Ga2AlAs3 (R3) by PET-OMat-S (machine-learned potential) -> volume per atom 23.7 Å3/atom
barium sulfide Ba2S3 (I4_1md) by r²SCAN -> computed minimum direct energy gap 1.913 eV
Hf4SSe6Te (Pm) by PBE+D3(BJ) -> a 6.425 Å, b-axis lattice constant 3.715 Å, unit-cell parameter c 12.32 Å, mass per unit volume 7.606 g cm⁻³, mean NN distance 2.645 Å, β (conventional cell) 90.00 deg
CdSn3O4 (Cm) by GGA-PBE (remark: doubtful) -> electron effective mass m* 0.53 m₀
GeSb2S4, sheet by rev-vdW-DF2 -> mean 2D Young's modulus 83.89 N/m
ruthenium palladium nickel silicide RuPd2Ni3Si3 (Amm2), (001) in-plane biaxial strain of -1.5% by GGA-PBEsol -> electronic density of states near the Fermi level (within about 0.2 eV) 0.447 states/eV per atom, strain energy 5.125 meV atom⁻¹, ⟨σ∥⟩ (tension positive) -4.473 GPa
Na2SbNbO6 (P4/mmm) by GGA-PBEsol -> mass per unit volume 4.859 g cm⁻³, mean NN distance 2.129 Å, a 3.942 Å, unit-cell parameter c 7.845 Å, average nearest-neighbor distance at the 12-coordinate Na site 2.783 Å
lithium carbide LiC (Immm), (001) in-plane biaxial strain of +1.2% by GGA-PBEsol -> a 3.616 Å, b-axis lattice constant 4.865 Å, unit-cell parameter c 5.285 Å, mass per unit volume 1.354 g cm⁻³, mean NN distance 1.730 Å, minimum first-shell distance around C 1.260 Å [measured: LiC (Immm): a = 3.656, b = 4.834, c = 5.442 Å (single crystal, powder X-ray diffraction, on the paper's own axes); unstrained LiC (orthorhombic, Immm): density = 1.3 g/cm³]
SnMoS3Se (P3m1) by rVV10 -> formation enthalpy -0.42 eV/atom
V4CN3 (P3m1) by LDA -> computed energy band gap 0.00 eV
ordered Ge0.4Si0.6C (P3m1), +3% equibiaxial strain in (0001), other strain components zero by GFN1-xTB (tight binding) -> computed energy band gap 2.65 eV
NbSi5C6 (P3m1) by GFN1-xTB (tight binding) -> volume per atom 11.7 Å3/atom
calcium germanide CaGe2 (Cmmm) by GGA-PBEsol -> mass per unit volume 4.548 g cm⁻³, mean NN distance 2.692 Å, a 4.546 Å, b-axis lattice constant 7.169 Å, unit-cell parameter c 4.153 Å, minimum distance from Ca to any other atom 3.136 Å
orthorhombic NiSi (Pnma), (001) in-plane biaxial strain of +1.6% by GGA-PBEsol -> a 5.163 Å, b-axis lattice constant 3.430 Å, unit-cell parameter c 5.411 Å, mass per unit volume 6.016 g cm⁻³, mean NN distance 2.276 Å, minimum first-shell distance around Si 2.276 Å [measured: NiSi (Pnma): a = 5.173, b = 3.338, c = 5.605 Å (diffraction, on the paper's own axes); unstrained NiSi (B31 (MnP type), Pnma): density = 5.86 g/cm³]
intermetallic NbRu2Al (P4/mmm) by GGA-PBE -> formation enthalpy -0.58 eV/atom
Cd3SiGe2N6 (C2/m) by GGA-PBEsol -> electron effective mass m* 0.14 m₀